DFT results

At the HSE06 hybrid DFT level, IrU in P21/c (uniaxially strained by +4.5% along [010], zero transverse strain) shows a near-Fermi-level density of states (DOS, window half-width ≈ 0.4 eV) of 0.584 states/eV per atom, a spin polarization around the Fermi energy of 19.39 % and a maximum spin magnetic moment on a single atom of 1.893 Bohr magnetons. As measured, unstrained IrU (P21/c) has an ordered moment of 0.6 μB (for U).
According to HSE06 hybrid DFT, ZnCa2O3 in P-3m1 has a volume per atom of 12 Å^3/atom.
At the r2SCAN+D3(BJ) level, C5H4Br2OS2 in C2/c (under an applied pressure of 2 GPa) (remark: doubtful: the result may have an error that comes from the set-up or the analysis) shows a CBM effective mass of 1.45 m₀.
At the DFT (PBEsol) level, Ir3Al3Si in R-3m shows a bulk modulus B0 of 210 GPa.
At the MS1 level, MoCoPd2 in P4/mmm shows a magnetic moment per atom of 0.6 μB per atom.
According to r2SCAN meta-GGA, AlIr6Y2 in C2/m has a density of 14.36 g cm⁻³, an average nearest-neighbor distance ⟨dNN⟩ of 2.641 Å, an a-axis lattice constant of 9.412 Å, a cell parameter along the b axis of 5.484 Å, a c-axis lattice parameter of 6.260 Å and a lattice parameter β (conventional cell) of 103.5 °.
According to DFT (PBEsol), B2 ZnCu ((111) plane strained biaxially by +1.5%) (remark: without LO-TO splitting) has an ω_max(Γ) of 218 1/cm.
According to DFT (PBEsol), Ca2Al3GaTe8 in C2 (remark: doubtful: it relaxed to a cell whose proportions differ from the given one's by over 8%) has a CBM effective mass of 0.50 m₀.